DFT results

When a freestanding sheet of S₄SnV [P2/m, No. 10] (2L) is calculated with PBE+D3(BJ) (remark: doubtful: the cells may differ in a second way, such as a distortion that only some of them made, so their differences needn't come from the stated change), the magnetization M is 0.12 μ_B/atom.
When a sheet of WSeS [C2/m] (1 layer) is calculated with PBE, the ionization potential (IP) is 5.36 eV.
We ran PBEsol on the (110) surface of PtNiSi2 [P4mm] (4.6 Å film) (remark: doubtful: the cells may differ in a second way, such as a distortion that only some of them made, so their differences needn't come from the stated change) and found that its density of states within about 0.2 eV of the Fermi energy is 0.245 states/eV per atom.
We ran LDA on a neutral H interstitial in Ir4In5Ga3 [P-43m] (48-atom cell) and found that its density of states within about 0.4 eV of the Fermi energy is 0.467 states/eV per atom.
We ran non-SCC DFTB (tight binding) on cristobalite silicon(IV) oxide(100) surface [P4₁2₁2, No. 92] (10.1-Å-thick slab) and found that its γ_surf is 1.06 J m-2. Experimentally, SiO2 (phase not stated) has a mean surface energy of 0.287 J/m².
We ran PBE on C₂NbV(112̄0) surface [P6̄m2, No. 187] (8.8-Å-thick slab) and found that its density of states within about 0.2 eV of the Fermi energy is 0.631 states/eV per atom.
When Tl [P63/mmc] is calculated with PBE, the volume is 31.5 Å^3/atom. Measurements on Tl (P63/mmc) find a volume of 28.04 Å³/atom (5 K, diffraction).
When InSn [Pm3̄m, No. 221] is calculated with r2SCAN, the volume is 26.7 Å^3/atom.